- LaNiSi$_2$ in Cmcm, No. 63, (001)-oriented surface, 8.2 Å thick film: LDA work function Φ 4.0 eV
- orthorhombic SiP: PBE+D3(BJ) a 3.505 Å, b lattice parameter 20.38 Å, lattice parameter c 13.18 Å, mass per unit volume 2.500 g/cc, average nearest-neighbour interatomic distance 2.263 Å, average layer spacing d$_{avg}$ 6.589 Å [experiment: a = 3.526, b = 20.563, c = 13.666 Å (293 K, diffraction, on the paper's own axes), density 2.4 g/cm³ (powder)]
- TaNb$_5$C$_6$ in P-6, No. 174, point defect V$_{Nb}^{0}$ (site 2 of 4), 36-atom host supercell: PBEsol near-Fermi-level density of states (DOS, window half-width ≈ 0.4 eV) 0.352 states/eV per atom
- Ge$_6$TeSe$_5$ in Cm, No. 8, point defect V$_{Ge}^{0}$ (site 3 of 4), 36-atom host supercell, chemical potentials taken from the elemental phases: PBEsol defect formation enthalpy ΔH$_f$ 0.7 eV
- ordered Ge$_{0.875}$Si$_{0.125}$ in P3m1, No. 156: HSE06 calculated widest band gap in the vicinity of the Fermi level 0.719 eV, calculated energy gap between occupied and unoccupied states 0.719 eV
- CoB in Pnma, No. 62, (100)-oriented surface, 5.1 Å thick film: PBE (remark: doubtful) near-Fermi-level density of states (DOS, window half-width ≈ 0.2 eV) 0.771 states/eV per atom
- Be2CdZnTe3Se in Cm: PBEsol incompressibility 55 GPa
- ScCd3, (0001) film, about 10 Å thick, with Zn for the outermost Cd: PBEsol (remark: doubtful) near-Fermi-level density of states (DOS, window half-width ≈ 0.2 eV) 0.669 states/eV per atom
- Mg in R-3m, (0001) surface, 20.8 Å film: PBEsol calculated band gap E$_g$ 0.0 eV [experiment: bulk Mg (phase not stated): band gap 0 eV (a metal, no gap)]
- Pb$_4$HfNbTi$_2$O$_{12}$ in Amm2, No. 38: SevenNet-0 (machine-learned potential) heat of formation -2.3 eV/atom
- L11 PtCu, (11-20)-oriented surface, 8.2 Å thick film: PBE calculated band gap E$_g$ 0.0 eV
- SiSe2 in C2/c, P substituting for Se, 1 in 24: PET-OMat-S (machine-learned potential) (remark: doubtful: it includes the strain energy of another functional's geometry) substitution energy 1.5 eV
- PtCu2 in P21/m: SCAN near-Fermi-level density of states (DOS, window half-width ≈ 0.2 eV) 0.425 states/eV per atom
- BN in Fmm2, No. 42, point defect V$_{B}^{0}$, 24-atom supercell, B-rich conditions: LDA (remark: doubtful: it includes the strain energy of another functional's geometry) defect formation enthalpy ΔH$_f$ 10.5 eV
- ordered ZnS$_{0.4}$Se$_{0.4}$Te$_{0.2}$ in R3m, No. 160, (11-20)-oriented surface, 6.0 Å thick film: PBEsol calculated band gap E$_g$ 2.1 eV
- CaHfIrZn in F-43m, No. 216, (110)-oriented surface, 9.4 Å thick film: PBEsol work function Φ 3.2 eV